Computed values

AgAl3Cu2 [P4/mmm] | PET-OMat-S (machine-learned potential) | mean atomic volume 14.5 Å^3/atom
ZrSnO4 [Cmmm] | WC | me* 0.36 mₑ
RuCo2Si6 [Immm] | DFT (r2SCAN) | electronic density of states near the Fermi level (within about 0.2 eV) 0.424 states/eV per atom
HfSi2N4 [I-42d] | RPBE | formation energy -0.97 eV/atom
HfN [P6_3/mmc], uniaxially strained by -1.2% along [0001] | PET-OMAD-S (machine-learned potential) | ΔE vs. the undeformed cell 2.391 meV atom⁻¹ | uniaxial stress (tension positive) -5.697 GPa
NaAgCl2 [P4/mmm] | HSE06@PBE | theoretical energy band gap 2.80 eV
Ga3AlN4 [P3m1] | WC (remark: doubtful: it includes the strain energy of another functional's geometry) | formation energy -0.96 eV/atom
Ag3In4 [I4/mmm] | WC | electronic density of states near the Fermi level (within about 0.2 eV) 0.355 states/eV per atom
ordered KTa0.5Nb0.5O3 [R3m] | DFT (PBE) | me* 0.56 mₑ
GeSi3 [P3m1] | AM05 | hole effective mass (harmonic mean over directions) 0.206 mₑ
Pd2TiZn [Fm-3m] | MS2 (remark: doubtful: it includes the strain energy of another functional's geometry) | formation energy -0.60 eV/atom
Al2MgO4 [Imma], biaxial ε∥ = +1.2%, (010) plane | PET-OMat-S (machine-learned potential) (remark: without LO-TO splitting) | ω_max(Γ) 724 cm-1; vs experiment: unstrained Al2MgO4 (cubic spinel, Fd-3m): highest zone-centre phonon 768 cm⁻¹ (single crystal, confocal Raman)